Eu3Rh4Al12 (P63/mmc): calculated and measured properties

### Volume
| source | value | notes |
|---|---|---|
| DFT (r2SCAN) | 17.14 Å³/atom | calculated |
| lab | 17.26 Å³/atom | 293 K, diffraction |